Calculated properties

CaSnTeO6 (P312)
functional: optPBE-vdW
directionally averaged hole effective mass (harmonic mean): 3.558 m0
Voigt–Reuss–Hill shear modulus: 50.16 GPa
E_VRH: 128.4 GPa
C11: 223.6 GPa
C12: 103.2 GPa

ordered AlAs0.5Sb0.5 (P-4m2, No. 115), under uniaxial strain of -1% in the [110] direction
functional: GAM
ΔE vs. the undeformed cell: 0.581 meV/atom
uniaxial stress σ (positive in tension): -0.641 GPa

AuAg2Sn2Sb (R-3m, No. 166)
functional: GGA-PBEsol
formation energy: 0.19 eV atom⁻¹

WMoIrCo (Pmmm, No. 47)
functional: GGA-PBEsol
minimum optical phonon frequency ω_min at the Γ point (imaginary modes negative): 127.2 cm^-1

Ba2SrIn (P4/mmm)
functional: HISS+SOC
volume: 50.9 Å^3/atom

Ba3PtO4 (I4/mmm)
functional: MACE-MPA-0 (machine-learned potential)
C11: 169.0 GPa
C12: 92.79 GPa
C13: 24.68 GPa
C33: 91.20 GPa
C44: 0.14 GPa

WPt2Cu (P4/mmm, No. 123), -1.5% equibiaxial strain in (100)
functional: TM
volume: 14.0 Å^3/atom

ZnHfN2 (I-42d, No. 122)
functional: GGA-PBEsol
formation energy: -1.00 eV atom⁻¹

Cd4Co (I4/m), +1.5% biaxial strain in the (001) plane
functional: HSEsol
calculated electronic band gap: 0.00 eV

ZnTe
functional: PET-MAD-S 1.6+D3(BJ) (machine-learned potential)
volume: 28.0 Å^3/atom
measured: volume 28.22 Å³/atom (diffraction)

SrO2 (Cmcm, No. 63)
functional: GGA-PBEsol
volume: 17.1 Å^3/atom
measured: SrO2 (I4/mmm): volume 13.76 Å³/atom (diffraction)

Mg2Zn3S5 (R3m)
functional: r2SCAN meta-GGA
lattice constant a: 3.881 Å
lattice constant c: 47.79 Å
calculated density: 3.237 g/cm³
average nearest-neighbor distance ⟨dNN⟩: 2.361 Å

Al5PSb4 (R3m)
functional: GGA-PBEsol
volume: 27.4 Å^3/atom

Zn6SeSTe4 (I222, No. 23), -1.6% equibiaxial strain in (010)
functional: r2SCAN meta-GGA
calculated electronic band gap: 0.82 eV

Ca10CuAg (I4/mmm), -2.4% biaxial strain in the (110) plane
functional: HSE06 hybrid DFT
volume: 36.0 Å^3/atom

CdBe2S2Se (Imm2, No. 44)
functional: GGA-PBEsol
formation energy: -0.83 eV atom⁻¹

NbCr7 (I4/mmm, No. 139)
functional: HSE03
calculated electronic band gap: 0.00 eV

In4As3Sb (R3m), -1.5% biaxial strain in the (0001) plane
functional: DFT-LDA
minimum optical phonon frequency ω_min at the Γ point (imaginary modes negative): 29.80 cm^-1

V2NiSi2 (Immm, No. 71), at the lattice parameters of Nb2NiSi2
functional: r²SCAN+rVV10
calculated electronic band gap: 0.00 eV

B2 IrAl (Pm-3m, No. 221), +2.25% equibiaxial strain in (110)
functional: r²SCAN+rVV10
average DOS within approximately ±0.2 eV of the Fermi level: 0.299 states/eV per atom
average electron speed at the Fermi level: 3.563 10⁵ m/s
ΔE vs. the undeformed cell: 18.27 meV/atom
average in-plane stress (tensile positive): 9.136 GPa

Pb3Hf2TiO9 (P3m1, No. 156)
functional: GGA-PBEsol
formation energy: -2.50 eV atom⁻¹

ordered Mg0.2Cd0.8Te (I-4m2, No. 119)
functional: TASK
effective mass of electrons: 0.16 m0

Cs2KRbAu2P2 (Pm, No. 6)
functional: DFT-LDA
calculated electronic band gap: 0.70 eV

Hf2ZrIr6Pt3 (C2/m, No. 12), +0.75% equibiaxial strain in (001)
functional: GGA-PBEsol
remark: without LO-TO splitting
ω_max(Γ): 217 cm^-1

Mg2NiAg3 (R-3m, No. 166)
functional: GGA-PBEsol
remark: without LO-TO splitting
ω_max(Γ): 287 cm^-1

CsRbS (R-3m, No. 166)
functional: mBEEF
effective mass of electrons: 0.39 m0

GaSbAs2 (R-3m, No. 166)
functional: HSE06 hybrid DFT
minimum optical phonon frequency ω_min at the Γ point (imaginary modes negative): -32.53 cm^-1

K2H2S (I4/mmm, No. 139)
functional: GGA-PBEsol
compression modulus: 21 GPa

Ag3CuIn2 (Pm, No. 6)
functional: vdW-DF3-opt1
volume: 17.6 Å^3/atom

BaMgAl (I4/mmm)
functional: optB88-vdW
formation energy: -0.20 eV atom⁻¹

L10 AgPd (P4/mmm, No. 123), periodic 1/1 multilayer
functional: r2SCAN meta-GGA
phonon resistivity ρph perpendicular to c at T = 300 K: 2.098 μΩ-cm
phonon-limited resistivity along the c axis at 300 K: 2.045 μΩ-cm
electron-phonon mass enhancement parameter λ: 0.108
electronic mean free path ℓ at 300 K: 53.72 nm

LaIrIn3 (I4mm)
functional: r2SCAN meta-GGA
remark: doubtful: it relaxed to a cell whose proportions differ from the given one's by over 8%; without LO-TO splitting
ω_max(Γ): 197 cm^-1